Computed values

## Ba2Ir2N3F3 (#42)
DFT (PBE) results
density of electronic states g(E) within roughly 0.2 eV on either side of the Fermi level: 0.389 states/eV per atom

## NaVSiO4 (#63)
PBE+U results
formation energy: -2.74 eV atom⁻¹

## ordered Ga0.25Al0.75N (#156)
GW (G0W0 from PBEsol) results
theoretical direct band gap: 4.631 eV
experimental value: Ga0.25Al0.75N (alloy, wurtzite, P63mc): band gap = 5.25 eV (film, 300 K, deep-UV photoluminescence)

## Fe2PdNiB2 (#42), at the lattice parameters of Fe2CoNiB2
DFT (PBE) results
average nearest-neighbor distance ⟨d_NN⟩: 2.125 Å
mean bond length between the Pd site and its 15 nearest neighbours: 2.488 Å

## B2 CaHg
DFT (PBEsol) results
K_0: 42 GPa

## 2H-CuAlO2 (P63/mmc), +2.4% biaxial strain in the (0001) plane, other dimensions held
DFT (r2SCAN) results
static dielectric constant ε_0: 9.2
experimental value: unstrained CuAlO2 (R-3m): static permittivity = 5.5 (single crystal, along c, polarized infrared reflectance)

## In2AlSb3 (#156)
PET-OMat-S (machine-learned potential) results
K_0: 39 GPa

## AlBiFe2O6 (#146), uniaxial strain ∥ [0001]: +1.5%
hybrid DFT (HSE06) results
net magnetization: 0.00 μ_B/atom

## La3Sc (Imm2), +2.4% uniaxial strain along [010]
DFT (r2SCAN) results
maximum distance from Sc to its first-shell neighbors: 3.886 Å
average transverse strain: -0.657 %

## La2ZnSnO6 (P4/mmm)
MACE-MPA-0+D3(BJ) (machine-learned potential) results
atomic volume: 13.0 Å^3/atom

## fcc Pt
DFT (PBE) results
elastic stiffness coefficient c44: 69.44 GPa
VRH Poisson's ratio: 0.391
longitudinal acoustic velocity (polycrystalline average): 3.980 km/s
aggregate shear-wave velocity V_S: 1.682 km/s
Debye temperature (elastic): 226.5 K
experimental value: C44 = 76.5 GPa (single crystal, 300 K), Poisson's ratio = 0.39, longitudinal speed of sound = 4.075 km/s (298 K), transverse speed of sound = 1.76 km/s (polycrystal), Debye temperature = 240 K (fcc)

## Cs2SnGeBr3Cl3 (#47), (001)-plane biaxial strain: -3%
PET-OMAD-S+D3(BJ) (machine-learned potential) results
atomic volume: 30.2 Å^3/atom